Calculated properties

| Compound | Space group | System | Method | Remark | Result | experiment |
|---|---|---|---|---|---|---|
| Ti2MoGe2Si4 | #21 | - | DFT (PBEsol) | - | bulk modulus 165 GPa | - |
| CaGeBr4 | #12 | - | rVV10 | - | shear modulus (Hill average) 9.70 GPa; Young's modulus (Hill average) 24.98 GPa; Poisson's ratio (Hill average) 0.288 | - |
| Sc2Zr2O7 | Fd-3m | - | DFT (PBEsol) | doubtful | hole mass (harmonic mean over directions) 1.101 m_e | - |
| RbBaHgSb | #216 | - | hybrid DFT (HSE06) | - | calculated band gap 1.24 eV | - |
| SrAu2AgZn2 | #12 | - | r2SCAN+D3(BJ) | - | density of states within about 0.4 eV of the Fermi level 0.338 states/eV per atom | - |
| Be2Zn3Se4Te | #44 | - | PET-MAD-S 1.6+D3(BJ) (machine-learned potential) | - | lowest optical phonon at the zone centre (negative if imaginary) 56.05 cm⁻¹ | - |
| SrIn2P2 | #194 | - | hybrid DFT (HSE06) | doubtful: it includes the strain energy of another functional's geometry | formation energy -0.70 eV per atom | - |
| MgZnS2 | P3m1 | - | DFT (r2SCAN) | - | volume 21.1 Å³ per atom | - |
| FrCsAt2 | P4/mmm | - | DFT (PBEsol) | - | lowest optical phonon at the zone centre (negative if imaginary) 30.06 cm⁻¹; mean electronic relative permittivity 3.969; long-wavelength refractive index (mean over directions) 1.992; birefringence (extraordinary less ordinary index) 0.000 | - |
| barium zinc tungstate (Ba2ZnWO6) | #225 | under biaxial strain of +1.2% in the (110) plane | DD-RSH-CAM | - | calculated band gap 5.59 eV | - |
| Pt3S2Se4 | P-3m1 | - | rVV10 | - | lowest optical phonon at the zone centre (negative if imaginary) 27.83 cm⁻¹ | - |
| ordered ZrTa0.5Nb2.5Se6 | #1 | - | hybrid DFT (HSE06) | - | density 6.150 g/cm³; mean distance to the nearest neighbour 2.563 Å; lattice constant a 8.141 Å; lattice constant b 8.143 Å; lattice constant c 8.145 Å; mean distance from the Se site to its first shell of neighbours 2.661 Å | - |
| TiV2C | #63 | - | SevenNet-l3i5 (machine-learned potential) | doubtful: it relaxed to a cell whose proportions differ from the given one's by over 8% | shear modulus (Hill average) 71.69 GPa; Young's modulus (Hill average) 193.4 GPa; Poisson's ratio (Hill average) 0.349; longitudinal speed of sound in a polycrystal 7.250 km/s; transverse speed of sound in a polycrystal 3.493 km/s; elastic Debye temperature 519.0 K | - |
| Sc2HfN | #71 | - | DFT (r2SCAN) | without LO-TO splitting | highest zone-center phonon 503 cm⁻¹ | - |
| Ta2V | P4/nmm | - | PBEsol+DMFT | - | largest lasting moment of a d shell in the paramagnet 0.458 μB; largest instantaneous moment of a d shell 1.934 μB; mass enhancement of the quasiparticles 1.213 | - |
| Ca3Sn2PbTe6 | C2/m | -0.5% biaxial strain in the (001) plane | PET-OMAD-S (machine-learned potential) | - | lowest optical phonon at the zone centre (negative if imaginary) 25.83 cm⁻¹ | - |
| SrCa2NP | #123 | - | PET-OMAD-S+D3(BJ) (machine-learned potential) | - | volume 21.0 Å³ per atom | - |
| Sb3AlAs4 | P3m1 | - | DFT (r2SCAN) | doubtful: it relaxed to a cell whose proportions differ from the given one's by over 8%; without LO-TO splitting | highest zone-center phonon 419 cm⁻¹ | - |
| iron monoaluminide (FeAl) | #74 | - | DFT (PBEsol) | - | calculated band gap 0.00 eV | FeAl (Pm-3m): band gap = 0 eV (metallic, no gap) |
| GaIn2SbTe6 | Pm | - | rev-vdW-DF2 | - | calculated band gap 0.00 eV | - |
| ZrFe4Pd | F-43m | - | HISS | - | density of states within about 0.2 eV of the Fermi level 0.358 states/eV per atom; spin polarisation near the Fermi level -27.46 %; largest spin moment on one atom 3.066 μB | - |
| RbK4AgO2Te | #123 | - | DD-r2SCANH | - | calculated band gap 3.72 eV | - |
| Hg2Zn2SSe3 | R3m | - | DFT (PBEsol) | without LO-TO splitting | highest zone-center phonon 272 cm⁻¹ | - |
| ZrAgZn2 | #225 | - | hybrid DFT (HSE06) | doubtful: it includes the strain energy of another functional's geometry | formation energy -0.16 eV per atom | - |